Computed values

rutile SnO2 (P42/mnm) by PBE => energy relative to the P6222 structure -471.8 meV/atom
half-Heusler CuMnSb by CHGNet 0.3.0 (machine-learned potential) (remark: not the ground state) => volume 18.6 Å³/atom
rock salt AlAs by PBE => density of states within about 0.2 eV of the Fermi level 0.395 states/eV per atom, mean Fermi velocity 7.507 10⁵ m/s
Os (P63/mmc) by r²SCAN => lowest optical phonon at the zone centre (negative if imaginary) 166.9 cm⁻¹
Hf5S6Se2Te2 (Cm, #8), uniaxial [100] strain of +2% by optB88-vdW (remark: doubtful) => density of states within about 0.4 eV of the Fermi level 0.118 states/eV per atom
C, 2D form by CHGNet 0.3.0 (machine-learned potential) (remark: without LO-TO splitting) => highest zone-center phonon 1229 cm-1
BrCl2Na3 (I4/mmm, #139), +2% equibiaxial strain in (110) by SevenNet-0 (machine-learned potential) (remark: without LO-TO splitting) => highest zone-center phonon 177 cm-1
TiTaSi2 (Pmm2) by MACE-MPA-0 (machine-learned potential) (remark: without LO-TO splitting) => highest zone-center phonon 345 cm-1
Cl2Mn (C2/m, #12) by LDA (remark: doubtful) => hole mass (harmonic mean over directions) 1.926 m_e
BiFeO6Sc2 (Cm, #8), -1% equibiaxial strain in (001) by PBE => largest spin moment on one atom 4.306 μB
O4SiZn2 (Fd-3m, #227) by PET-OMat-S (machine-learned potential) => volume 10.1 Å³/atom [experiment: O4SiZn2 (R-3): volume = 12.52 Å³/atom (diffraction)]
Ba2O6SnTi (P4/mmm, #123), with the lattice vectors of Pb2SnTiO6 by PBEsol => calculated band gap 1.87 eV
rock salt NSc (Fm-3m, #225) by LDA => volume 10.9 Å³/atom [experiment: volume = 11.39 Å³/atom (diffraction)]
Ga2InN6Sc3 (C2/m, #12), C2/m atomic arrangement with 40% mixed pairs by r²SCAN => energy relative to the C2 order -9.877 meV/atom
Ca3Cu2NiSn3 (Imm2, #44) by PBE => magnetic moment 0.00 μB/atom
Re2S3Se (P3m1, #156) by PBE+D3(BJ) => elastic constant C33 74.36 GPa, elastic constant C44 23.33 GPa, Poisson's ratio (Hill average) 0.249